How well do first-principles methods describe CsMnPO3F3 (C2221)?

Volume. Calculations give 15.87 Å³/atom with r²SCAN+U. In the lab it is 15.84 Å³/atom (293 K, diffraction).